Calculated properties

[DFT-r2SCAN] NaLaZr2O6 [Imm2, #44], (001) biaxial strain, ε = +3.6% (remark: without LO-TO splitting): maximum zone-center phonon frequency (no LO-TO splitting) = 757 cm-1
[vdW-DF] HfSSe [P3m1], +1.5% biaxial strain in the (0001) plane (remark: without LO-TO splitting): maximum zone-center phonon frequency (no LO-TO splitting) = 281 cm-1
[DFT-PBEsol] HfTiO4 [P21212] (remark: without LO-TO splitting): maximum zone-center phonon frequency (no LO-TO splitting) = 792 cm-1
[PET-MAD-S 1.6+D3(BJ) (machine-learned potential)] TaNbN2 [Imm2, #44] (remark: without LO-TO splitting): maximum zone-center phonon frequency (no LO-TO splitting) = 639 cm-1
[DFT-r2SCAN] InGa5As6 [P3m1, #156], -3% [0001] uniaxial strain, lateral dimensions fixed (remark: without LO-TO splitting): maximum zone-center phonon frequency (no LO-TO splitting) = 292 cm-1
[PET-OMat-S (machine-learned potential)] α-GeTe [R3m, #160], under biaxial strain of +1.6% in the (11-20) plane, other dimensions fixed (remark: without LO-TO splitting): maximum zone-center phonon frequency (no LO-TO splitting) = 151 cm-1 [experimental value: unstrained GeTe (rhombohedral, R3m): highest zone-centre phonon = 122 cm⁻¹ (A1 mode, Raman)]
[DFT-PBEsol] YSc2Al2N5 [R-3m, #166] (remark: without LO-TO splitting): maximum zone-center phonon frequency (no LO-TO splitting) = 703 cm-1
[PET-OMAD-S (machine-learned potential)] ZrSiC2 [P3m1, #156] (remark: without LO-TO splitting): maximum zone-center phonon frequency (no LO-TO splitting) = 827 cm-1
[PET-OMat-S (machine-learned potential)] HfMoN2 [P-6m2, #187] (remark: without LO-TO splitting): maximum zone-center phonon frequency (no LO-TO splitting) = 496 cm-1
[PET-OMAD-S (machine-learned potential)] Hf5SiN8 [F-43m, #216] (remark: without LO-TO splitting): maximum zone-center phonon frequency (no LO-TO splitting) = 828 cm-1
[DFT (LDA)] SrSnO2 [P21/m, #11] (remark: without LO-TO splitting): maximum zone-center phonon frequency (no LO-TO splitting) = 560 cm-1
[DFT-PBE] half-Heusler TiPtGe [F-43m, #216], (111) biaxial strain, ε = +0.5% (remark: without LO-TO splitting): maximum zone-center phonon frequency (no LO-TO splitting) = 236 cm-1
[PET-OMat-S (machine-learned potential)] Ga2AlAs3 [P3m1] (remark: without LO-TO splitting): maximum zone-center phonon frequency (no LO-TO splitting) = 352 cm-1
[DFT-PBEsol] rock-salt LaAs [Fm-3m], +1% uniaxial strain along [111] (remark: without LO-TO splitting): maximum zone-center phonon frequency (no LO-TO splitting) = 132 cm-1
[PET-OMAD-S (machine-learned potential)] HgZnTe2 [P3m1, #156] (remark: without LO-TO splitting): maximum zone-center phonon frequency (no LO-TO splitting) = 171 cm-1
[DFT-PBE] WMoO6 [P4mm, #99], under 6 GPa pressure (remark: without LO-TO splitting): maximum zone-center phonon frequency (no LO-TO splitting) = 1025 cm-1
[DFT-PBEsol] alpha-Tl (remark: without LO-TO splitting): maximum zone-center phonon frequency (no LO-TO splitting) = 90 cm-1
[r²SCAN+D4] trigonal Te (remark: without LO-TO splitting): maximum zone-center phonon frequency (no LO-TO splitting) = 139 cm-1 [experimental value: highest zone-centre phonon = 141 cm⁻¹ (Raman at room temperature)]
[Stillinger-Weber (force field)] CdHgTe2 [P3m1, #156] (remark: without LO-TO splitting): maximum zone-center phonon frequency (no LO-TO splitting) = 198 cm-1
[PW91] InAlP2 [P-4m2, #115], (001) biaxial strain, ε = +1.6% (remark: without LO-TO splitting): maximum zone-center phonon frequency (no LO-TO splitting) = 396 cm-1
[PET-OMat-S (machine-learned potential)] NbSi7C8 [P3m1, #156] (remark: without LO-TO splitting): maximum zone-center phonon frequency (no LO-TO splitting) = 887 cm-1
[MACE-MPA-0 (machine-learned potential)] YTaO4 [P-4m2, #115] (remark: without LO-TO splitting): maximum zone-center phonon frequency (no LO-TO splitting) = 655 cm-1 [experimental value: YTaO4 (C2/c): highest zone-centre phonon = 825 cm⁻¹ (powder, Raman at room temperature)]
[SevenNet-0 (machine-learned potential)] Na4Cl3Br [P4/mmm, #123] (remark: without LO-TO splitting): maximum zone-center phonon frequency (no LO-TO splitting) = 200 cm-1
[PET-OMat-S (machine-learned potential)] cubic SrSnO3 [Pm-3m, #221] (remark: without LO-TO splitting): maximum zone-center phonon frequency (no LO-TO splitting) = 654 cm-1